Simulation summary

Compound	Space group	Case	measured	Functional	Result
theta-Ni$_2$Si	-	at 6 gigapascals	Ni2Si (Ni2In type, P63/mmc) at ambient pressure: a = 3.805, c = 4.89 Å (high-temperature θ form); Ni2Si (θ, hexagonal, P63/mmc) at ambient pressure: density = 7.88 g/cm³ (X-ray)	DFT-r2SCAN	cell parameter a 3.844 Å; c lattice constant 4.873 Å; mass density 7.747 g/cm³; nearest-neighbor distance averaged over all atoms 2.292 Å; mean distance d$_{avg}$ of the 11 nearest atoms from the Si site 2.429 Å
CrNbO$_4$	I$\bar{4}$m2	-0.5% (110) biaxial strain	-	DFT-r2SCAN	cell parameter a 3.900 Å; c lattice constant 9.418 Å; mass density 4.844 g/cm³; nearest-neighbor distance averaged over all atoms 1.977 Å; shortest O–neighbor distance in the first coordination shell 1.970 Å; longest O bond length in the first coordination shell 1.999 Å
Ca$_3$Ga	Fm$\bar{3}$m	at 6 gigapascals	-	DFT-r2SCAN	cell parameter a 7.417 Å; mass density 3.092 g/cm³; nearest-neighbor distance averaged over all atoms 3.212 Å; shortest Ca–neighbor distance in the first coordination shell 3.212 Å; longest Ca bond length in the first coordination shell 3.212 Å; relative volume variation -15.84 %
AlBN$_2$	R3m	-	-	DFT-r2SCAN	cell parameter a 2.852 Å; c lattice constant 13.97 Å; mass density 3.332 g/cm³; nearest-neighbor distance averaged over all atoms 1.642 Å
VTiSi2	Pmmm	-	-	DFT (LDA)	cell parameter a 3.387 Å; cell length b 3.746 Å; c lattice constant 4.114 Å; mass density 4.930 g/cm³; nearest-neighbor distance averaged over all atoms 2.525 Å
Sc2Se3	Pnma	-2% biaxial strain in the (100) plane	unstrained Sc2Se3 (Sc2S3 type, orthorhombic, Fddd): density = 4.55 g/cm³ (298 K)	DFT-r2SCAN	cell parameter a 10.76 Å; cell length b 3.710 Å; c lattice constant 10.42 Å; mass density 5.219 g/cm³; nearest-neighbor distance averaged over all atoms 2.725 Å; shortest Sc–neighbor distance in the first coordination shell 2.704 Å
In3Al2Sb5	R3m	at 1.5 GPa	-	DFT-PBE	cell parameter a 4.523 Å; c lattice constant 55.44 Å; mass density 5.109 g/cm³; nearest-neighbor distance averaged over all atoms 2.734 Å; mean distance d$_{avg}$ of the 4 nearest atoms from the In site 2.810 Å
MgCd$_2$ZnS$_4$	Pmmm	at 6 gigapascals	-	DFT-PBE	cell parameter a 3.704 Å; cell length b 5.235 Å; c lattice constant 7.398 Å; mass density 5.126 g/cm³; nearest-neighbor distance averaged over all atoms 2.602 Å; shortest S–neighbor distance in the first coordination shell 2.584 Å
LaB$_5$C	P4mm	-	-	DFT-PBE	cell parameter a 4.164 Å; c lattice constant 3.953 Å; mass density 4.965 g/cm³; nearest-neighbor distance averaged over all atoms 1.807 Å
Sb4SeTe5	Cm	at 4 GPa	-	r2SCAN+D3(BJ)	cell parameter a 14.84 Å; cell length b 4.131 Å; c lattice constant 9.327 Å; mass density 7.015 g/cm³; nearest-neighbor distance averaged over all atoms 2.810 Å
Cd3Zn5S8	P3m1	+2% uniaxial strain along [1-100]	-	DFT-r2SCAN	cell parameter a 3.970 Å; c lattice constant 25.96 Å; mass density 4.377 g/cm³; nearest-neighbor distance averaged over all atoms 2.388 Å; shortest Zn–neighbor distance in the first coordination shell 2.325 Å; longest Zn bond length in the first coordination shell 2.403 Å
ZnB2CSi	Pmn21	+1.2% uniaxial strain along [100]	-	DFT-PBEsol	cell parameter a 2.915 Å; cell length b 10.88 Å; c lattice constant 3.945 Å; mass density 3.375 g/cm³; nearest-neighbor distance averaged over all atoms 1.838 Å; shortest Si–neighbor distance in the first coordination shell 2.062 Å
argutite (GeO$_2$)	-	uniaxial strain ∥ [001]: -3.6%	unstrained GeO2 (P42/mnm): a = 4.396 Å (298 K, X-ray powder diffraction); unstrained GeO2 (α, tetragonal, P42/mnm): density = 6.239 g/cm³ (293 K)	DFT-PBEsol	cell parameter a 4.485 Å; c lattice constant 2.783 Å; mass density 6.206 g/cm³; nearest-neighbor distance averaged over all atoms 1.855 Å; shortest O–neighbor distance in the first coordination shell 1.855 Å; longest O bond length in the first coordination shell 1.945 Å
W$_3$Mo$_5$N$_8$	P3m1	at 6 gigapascals	-	DFT-r2SCAN	cell parameter a 2.834 Å; c lattice constant 22.87 Å; mass density 11.93 g/cm³; nearest-neighbor distance averaged over all atoms 2.145 Å; shortest W–neighbor distance in the first coordination shell 2.118 Å; longest W bond length in the first coordination shell 2.243 Å
Hf$_2$ZrTiO$_8$	C222	uniaxial strain ∥ [001]: +0.8%	-	DFT-r2SCAN	cell parameter a 5.543 Å; cell length b 10.31 Å; c lattice constant 5.620 Å; mass density 6.452 g/cm³; nearest-neighbor distance averaged over all atoms 2.008 Å; shortest Ti–neighbor distance in the first coordination shell 1.960 Å
RuNiSi$_2$	P2$_1$	-1.2% (001) biaxial strain	-	DFT-PBEsol	cell parameter a 4.505 Å; cell length b 4.547 Å; c lattice constant 4.613 Å; mass density 7.589 g/cm³; nearest-neighbor distance averaged over all atoms 2.362 Å; shortest Ni–neighbor distance in the first coordination shell 2.367 Å
Mg$_4$As$_2$O$_9$	P$\bar{3}$	at 2 gigapascals	-	DFT-PBE	cell parameter a 5.058 Å; c lattice constant 13.57 Å; mass density 4.319 g/cm³; nearest-neighbor distance averaged over all atoms 1.891 Å; shortest As–neighbor distance in the first coordination shell 1.777 Å; longest As bond length in the first coordination shell 1.951 Å
Hf6O	P-31c	+2% biaxial strain in the (0001) plane	-	DFT-r2SCAN	cell parameter a 5.661 Å; c lattice constant 10.07 Å; mass density 12.91 g/cm³; nearest-neighbor distance averaged over all atoms 2.278 Å; shortest O–neighbor distance in the first coordination shell 2.278 Å; longest O bond length in the first coordination shell 2.278 Å
CeB$_6$	Pm$\bar{3}$m	-	a = 4.141 Å (cubic hexaboride), density = 4.797 g/cm³	DFT-PBE	cell parameter a 4.117 Å; mass density 4.877 g/cm³; nearest-neighbor distance averaged over all atoms 1.834 Å; shortest Ce–neighbor distance in the first coordination shell 3.024 Å; longest Ce bond length in the first coordination shell 3.024 Å
HfOsSi	P$\bar{6}$2m	uniaxial strain ∥ [11$\bar{2}$0]: -2.4%	-	DFT-r2SCAN	cell parameter a 6.580 Å; c lattice constant 3.761 Å; mass density 14.22 g/cm³; nearest-neighbor distance averaged over all atoms 2.556 Å; shortest Si–neighbor distance in the first coordination shell 2.461 Å; longest Si bond length in the first coordination shell 2.747 Å
Sb2S3	R-3m	+1% biaxial strain in the (0001) plane	unstrained Sb2S3 (black, Pnma): density = 4.6 g/cm³ (298 K)	PBE+D3(BJ)	cell parameter a 3.917 Å; c lattice constant 26.89 Å; mass density 4.734 g/cm³; nearest-neighbor distance averaged over all atoms 2.714 Å; shortest Sb–neighbor distance in the first coordination shell 2.673 Å; longest Sb bond length in the first coordination shell 2.877 Å
Ge3Si3N8	P-6	at 15 GPa	-	DFT-PBE	cell parameter a 7.698 Å; c lattice constant 2.956 Å; mass density 4.534 g/cm³; nearest-neighbor distance averaged over all atoms 1.741 Å; shortest Si–neighbor distance in the first coordination shell 1.709 Å; longest Si bond length in the first coordination shell 1.729 Å
CrMoCN	P-6m2	at 4 GPa	-	DFT-PBEsol	cell parameter a 2.756 Å; c lattice constant 10.81 Å; mass density 8.126 g/cm³; nearest-neighbor distance averaged over all atoms 2.049 Å; shortest C–neighbor distance in the first coordination shell 2.022 Å; longest C bond length in the first coordination shell 2.151 Å
Ga$_3$AlN$_4$	Cm	uniaxial strain ∥ [001]: -3%	-	DFT-PBEsol	cell parameter a 11.61 Å; cell length b 3.198 Å; c lattice constant 5.312 Å; mass density 5.529 g/cm³; nearest-neighbor distance averaged over all atoms 1.907 Å; shortest Ga–neighbor distance in the first coordination shell 1.918 Å
Ta$_2$NbV$_3$N$_6$	P$\bar{6}$	-	-	DFT-r2SCAN	cell parameter a 5.068 Å; c lattice constant 5.661 Å; mass density 9.120 g/cm³; nearest-neighbor distance averaged over all atoms 1.981 Å; shortest Ta–neighbor distance in the first coordination shell 2.126 Å; longest Ta bond length in the first coordination shell 2.136 Å
IrSbS	Pmn21	-	IrSbS (tolovkite, P213): density = 10.5 g/cm³ (calculated from X-ray cell)	DFT (LDA)	cell parameter a 3.818 Å; cell length b 4.866 Å; c lattice constant 5.978 Å; mass density 10.35 g/cm³; nearest-neighbor distance averaged over all atoms 2.428 Å
Ir$_3$AgCu$_4$Al$_8$	Cm	-	-	DFT-PBE	cell parameter a 17.31 Å; cell length b 4.217 Å; c lattice constant 7.279 Å; mass density 7.899 g/cm³; nearest-neighbor distance averaged over all atoms 2.505 Å; interaxial angle β in the conventional cell 114.0 °
ZrMoO$_5$	I4mm	-	-	DFT-PBEsol	cell parameter a 5.278 Å; c lattice constant 9.708 Å; mass density 3.281 g/cm³; nearest-neighbor distance averaged over all atoms 1.859 Å
Ta2As3P	Cm	+1% uniaxial strain along [001]	-	DFT-PBEsol	cell parameter a 9.208 Å; cell length b 3.325 Å; c lattice constant 7.774 Å; mass density 9.902 g/cm³; nearest-neighbor distance averaged over all atoms 2.567 Å; shortest As–neighbor distance in the first coordination shell 2.412 Å
GeSi2N4	P21/m	at 5 GPa	-	DFT-PBEsol	cell parameter a 7.678 Å; cell length b 2.946 Å; c lattice constant 7.717 Å; mass density 4.045 g/cm³; nearest-neighbor distance averaged over all atoms 1.737 Å; shortest N–neighbor distance in the first coordination shell 1.721 Å
beta-Fe$_2$PO$_5$	I4$_1$/amd	-2% (001) biaxial strain	unstrained Fe2PO5 (α, Pnma): density = 4.039 g/cm³ (single crystal); unstrained Fe2PO5 (β, I41/amd): a = 5.336, c = 12.457 Å	DFT-PBEsol	cell parameter a 5.228 Å; c lattice constant 12.75 Å; mass density 4.245 g/cm³; nearest-neighbor distance averaged over all atoms 1.718 Å; shortest P–neighbor distance in the first coordination shell 1.530 Å; longest P bond length in the first coordination shell 1.530 Å
W$_3$Ti$_4$MoSi$_8$	Pm	-	-	DFT-PBEsol	cell parameter a 5.982 Å; cell length b 3.941 Å; c lattice constant 9.661 Å; mass density 7.754 g/cm³; nearest-neighbor distance averaged over all atoms 2.494 Å; interaxial angle β in the conventional cell 90.06 °